Simulation summary

PdAgN2 (space group R-3m), on the lattice of PdAgO2 by TM → electronic DOS in a window of about ±0.2 eV centered on the Fermi energy 0.957 states/eV per atom, average vF 2.207 10⁵ m/s
Mg2PN3 (space group Cmc2_1) by rev-vdW-DF2 → atomic volume 11 A^3/atom; vs measured: volume 10.87 Å³/atom (diffraction)